LDA run on RuTiLiP (F-43m, cubic) finished: heat of formation = -0.7 eV per atom
WC run on ZrCdAg2S4 (I-42m, tetragonal), -1.5% biaxial strain parallel to (100) finished: calculated direct gap E_g,dir = 1.408 eV
PET-OMAD-S (machine-learned potential) run on Al2Ag2SSe3 (C2, monoclinic), +3.6% [100] uniaxial strain finished: volume per atom = 23 Å³/atom
PBEsol run on NbGaO4 (F-43m, cubic) (remark: without LO-TO splitting) finished: highest phonon wavenumber at q = 0 (without LO–TO splitting) = 1015 cm⁻¹
r2SCAN run on GaV4SiC2 (P-6m2, hexagonal) (remark: without LO-TO splitting) finished: highest phonon wavenumber at q = 0 (without LO–TO splitting) = 682 cm⁻¹
PBEsol run on Ni3Ti2ZrSi3 (P3m1, trigonal) (remark: without LO-TO splitting) finished: highest phonon wavenumber at q = 0 (without LO–TO splitting) = 359 cm⁻¹
PBEsol+D3(BJ) run on CdSr4O5 (I4/mmm, tetragonal) finished: electron band mass = 0.44 m₀
PBEsol run on SnAu2Sr (R-3m, rhombohedral) finished: K_0 = 52 GPa
r2SCAN+D4 run on AuAgLu2Sr2S6 (Amm2, orthorhombic) finished: relative permittivity ε_r (electronic contribution, averaged over directions) = 6.138, direction-averaged n(0) = 2.477
r2SCAN run on AlGaPAs (R3m, rhombohedral) finished: C33 = 166.6 GPa, C44 = 44.66 GPa, Poisson's ratio (Voigt–Reuss–Hill average) = 0.245, Vickers hardness H_V from an empirical formula = 7.546 GPa, v_L (polycrystal) = 6.156 km/s, transverse acoustic velocity v_T in polycrystalline form = 3.579 km/s
PBEsol run on Al5P2As2Sb (R3m) finished: min. optical phonon freq. at Γ (imag. as negative) = 43.76 cm⁻¹
vdW-DF2 run on Zr3C2 (P-3m1, trigonal) finished: volume per atom = 16 Å³/atom
LDA run on AlSr3O (Pm-3m, cubic) finished: volume per atom = 26 Å³/atom
r2SCAN run on Pt3RhCa2 (R-3m, rhombohedral), sheared by +4.5% between the [1-100] and [0001] axes finished: near-Fermi-level density of states (DOS, window half-width ≈ 0.2 eV) = 0.383 states/eV per atom, energy difference ΔE with respect to the unstrained lattice = 7.605 meV per atom, τ = 2.945 GPa
HSE06 run on CaSb2S3O (Cm, monoclinic) finished: calculated direct gap E_g,dir = 2.206 eV
LDA run on VIr (Pm-3m) finished: net magnetization = 0.5 μB per atom
PBEsol run on NbZrC2 (R3m, rhombohedral) finished: volume per atom = 12 Å³/atom
MS1 run on Sc2HfSe4 (Cmmm) finished: heat of formation = -1.6 eV per atom
MS2 run on Sn3Au2Sc3 (P-62m, hexagonal) finished: near-Fermi-level density of states (DOS, window half-width ≈ 0.2 eV) = 0.540 states/eV per atom
PET-OMAD-S (machine-learned potential) run on PtRuW2 (Cmmm, orthorhombic) finished: min. optical phonon freq. at Γ (imag. as negative) = 69.91 cm⁻¹
PBEsol run on TlLi2PO4 (I-42m, tetragonal) finished: K_0 = 65 GPa
vdW-DF-C09 run on α-HgS finished: volume per atom = 22 Å³/atom [observed: volume 23.55 Å³/atom (diffraction)]
SOGGA run on IrCu3 (I4/mmm) finished: heat of formation = 0.2 eV per atom
PET-MAD-S 1.6 (machine-learned potential) run on Ga4NbTa3 (Cm, monoclinic) finished: Hill shear modulus = 66.60 GPa, Young's modulus (Voigt–Reuss–Hill average) = 175.1 GPa, highest zone-center phonon frequency of the computed cell = 289.2 cm⁻¹, energy relative to the composition-weighted average of NbGa and TaGa in their Cmcm forms = -0.302 meV per atom, Poisson's ratio (Voigt–Reuss–Hill average) = 0.314, v_L (polycrystal) = 4.604 km/s